We ran SCAN on K2TeBr4I2 (C2/m) (remark: doubtful: it includes the strain energy of another functional's geometry) and found that its formation energy is -1.20 eV/atom.
When Al2 Cu1 Ir2 Ni1 Ti2 (P-4m2, No. 115) is calculated with optB86b-vdW, the formation energy is -0.73 eV/atom.
We ran PET-MAD-S 1.6 (machine-learned potential) on KNaSn2Cl6 (potassium sodium tin chloride) (R3, No. 146) and found that its elastic constant C44 is 4.47 GPa, its Poisson's ratio (Hill average) is 0.303, its longitudinal speed of sound in a polycrystal is 2.180 km/s, its transverse speed of sound in a polycrystal is 1.159 km/s and its elastic Debye temperature is 121.1 K.
When B1 Cd2 Cl2 O3 Rb1 (R32, No. 155) is calculated with SevenNet-l3i5 (machine-learned potential), the volume is 26.9 Å³/atom.
When CaAgZnSi2 (calcium silver zinc silicide) (I-4m2, No. 119) is calculated with hybrid DFT (HSE06), the formation energy is -0.30 eV/atom.
When Hg1 Mg3 S1 Te3 (C2, No. 5) (on the lattice of HgMn3STe3) is calculated with DFT (r2SCAN) (remark: doubtful), the highest zone-centre vibration of the computed cell is 350.2 cm⁻¹.
When intermetallic TaNb2Co2Mo (Cmmm, No. 65) is calculated with MACE-MPA-0 (machine-learned potential), the lowest optical phonon at the zone centre (negative if imaginary) is 58.32 cm⁻¹.
We ran DFT (r2SCAN) on Li2CdZnAs2 (R3m) and found that its volume is 18.9 Å³/atom.
We ran DFT-PBEsol on Sb2 Se3 (P2_1/m, No. 11) and found that its bulk modulus is 26 GPa. In the lab, Sb2 Se3 (Pnma) shows a bulk modulus of 30 GPa (powder, pressure-volume equation of state).
We ran MACE-MPA-0 (machine-learned potential) on As1 Cs1 H1 K1 (P3m1, No. 156) and found that its lowest optical phonon at the zone centre (negative if imaginary) is 42.89 cm⁻¹.
When WSi (tungsten silicide) (P4/nmm, No. 129) is calculated with WC (remark: without LO-TO splitting), the highest zone-center phonon is 386 cm-1.
We ran DFT (r2SCAN) on Ca1 O6 Pd1 Sb2 (R3, No. 146) (remark: doubtful: this method may have relaxed the cell to another structure than the given one) and found that its static dielectric constant is 10.2.